Computed values

Experiment gives O2V (P21/c) a volume of 9.84 Å³/atom (diffraction). DFT (r2SCAN) gives O$_2$V (P4$_2$nm) a cell volume per atom of 9.8 Å³/atom.

DFT (r2SCAN) gives CdO$_2$Tl$_2$ (P6$_3$mc) a cell volume per atom of 19.1 Å³/atom.